{"formula": "GaAlSe3", "sg": "Cc", "xc": "SevenNet-0 (machine-learned potential)", "B0 [GPa]": 24}
{"formula": "tetragonal K3TaO8", "sg": "I-42m, tetragonal", "xc": "DFT (LDA)", "volume [Å3/atom]": 14}
{"formula": "W3Fe", "sg": "Cmmm", "xc": "DFT-PBEsol", "Poisson's ratio (Voigt–Reuss–Hill average)": 0.300, "polycrystalline P-wave velocity [km s⁻¹]": 5.142, "transverse sound velocity vt of the polycrystalline aggregate [km s⁻¹]": 2.749, "θD from elastic constants [K]": 374.3}
{"formula": "KAgF2", "sg": "P63/mmc", "case": "+3% biaxial strain in the (11-20) plane", "xc": "DFT-r2SCAN", "volume [Å3/atom]": 17}
{"formula": "K3SbTe4", "sg": "I-43m", "xc": "DFT-r2SCAN", "ΔEf [eV/atom]": -0.8}
{"formula": "tetragonal HfCuZn6", "sg": "P4/mmm, tetragonal", "xc": "DFT (LDA)", "D(E) averaged from about 0.2 eV below to about 0.2 eV above EF [states/eV per atom]": 0.281}
{"formula": "cubic Cs2LiAlCl6", "sg": "Fm-3m, cubic", "case": "(111) biaxial strain, ε = +0.75%", "xc": "vdW-DF-cx", "energy difference ΔE with respect to the unstrained lattice [meV per atom]": 0.575, "average in-plane normal stress (+ tensile, − compressive) [GPa]": 0.473}
{"formula": "triclinic PdNiCuIn", "sg": "P-1, triclinic", "xc": "SevenNet-0 (machine-learned potential)", "maximum phonon frequency at Γ (simulation cell) [cm-1]": 222.9}
{"formula": "cubic perovskite BaNbO3", "xc": "DFT-HSE06", "D(E) averaged from about 0.2 eV below to about 0.2 eV above EF [states/eV per atom]": 0.210}
{"formula": "monoclinic In2GaP2As", "sg": "C2, monoclinic", "xc": "DFT-PBEsol", "maximum phonon frequency at Γ (simulation cell) [cm-1]": 342.2, "excess enthalpy over a mechanical mixture of C222 Ga3P2As and C222 In3P2As [meV per atom]": 10.94, "orientationally averaged effective hole mass (harmonic average) [m_e]": 0.099}
{"formula": "orthorhombic ordered In0.2Ga0.2Al0.6P", "sg": "Imm2, orthorhombic", "case": "(001) biaxial strain, ε = -1%", "xc": "DFT-HSE06", "calculated band gap [eV]": 2.1}
{"formula": "hexagonal CsSrCO3F", "sg": "P-6m2, hexagonal", "case": "(11-20) biaxial strain, ε = +1.5%", "xc": "GAM", "calculated band gap [eV]": 4.0}
{"formula": "cubic TaZrMn4", "sg": "F-43m, cubic", "xc": "DFT-r2SCAN", "remark": "doubtful", "modulus of rigidity (Hill average) [GPa]": 90.99, "isotropic Young's modulus in the Voigt–Reuss–Hill (VRH) scheme [GPa]": 233.6, "elastic constant C11 [GPa]": 295.0, "elastic constant C12 [GPa]": 122.3, "elastic constant C44 [GPa]": 94.20, "Poisson's ratio (Voigt–Reuss–Hill average)": 0.284}
{"formula": "tetragonal Ca2SrTi2O7", "sg": "I4/mmm, tetragonal", "case": "with the lattice vectors of Ca2SrHf2O7", "xc": "DFT-PBEsol", "lowest zone-center optical phonon frequency (negative if imaginary) [cm-1]": -230.5, "average ε∞": 5.479, "polarization-averaged long-wavelength refractive index": 2.341, "birefringence n∥ − n⊥ relative to the optic axis": -0.026}
{"formula": "monoclinic Ca2AlSn3Ge4", "sg": "Cm, monoclinic", "xc": "DFT-r2SCAN", "Al–neighbour distance averaged over the 4 closest atoms [Å]": 2.677, "Sn–neighbour distance averaged over the 4 closest atoms [Å]": 2.775}
{"formula": "hexagonal ZrWC", "sg": "P-62m, hexagonal", "xc": "PET-OMat-S (machine-learned potential)", "volume [Å3/atom]": 14}
{"formula": "triclinic ordered AgZnInSe1.5S1.5", "sg": "P1, triclinic", "xc": "DFT-PBEsol", "remark": "doubtful: it relaxed to a cell whose proportions differ from the given one's by over 8%", "transverse sound velocity vt of the polycrystalline aggregate [km s⁻¹]": 1.912, "θD from elastic constants [K]": 222.8}
{"formula": "tetragonal ScMnAsO", "sg": "P4/nmm, tetragonal", "case": "(001) biaxial strain, ε = +1%", "xc": "DFT-r2SCAN", "net magnetic moment μ [μB per atom]": 1.0}
{"formula": "cubic Mg3ZrPt4", "sg": "Im-3m, cubic", "xc": "DFT-r2SCAN", "volume [Å3/atom]": 16}
{"formula": "orthorhombic HfSn3Zr4P2", "sg": "Fmmm, orthorhombic", "xc": "MACE-MPA-0 (machine-learned potential)", "ΔEf [eV/atom]": 0.2}
{"formula": "tetragonal HfFeNiSi2", "sg": "I-4m2, tetragonal", "xc": "MACE-MPA-0 (machine-learned potential)", "B0 [GPa]": 173}
{"formula": "LiCuInGaTe4", "sg": "I-4", "xc": "DD-PBE0", "calculated band gap [eV]": 1.5}
{"formula": "α-AgGaO2", "sg": "R-3m", "case": "-1% biaxial strain in the (0001) plane", "xc": "DFT-PBEsol", "volume [Å3/atom]": 12, "experiment": "unstrained AgGaO2 (Pna21): volume = 13.59 Å³/atom (293 K, diffraction)"}
{"formula": "trigonal Zn6S3SeTe2", "sg": "P3m1, trigonal", "xc": "r2SCAN+rVV10", "volume [Å3/atom]": 23}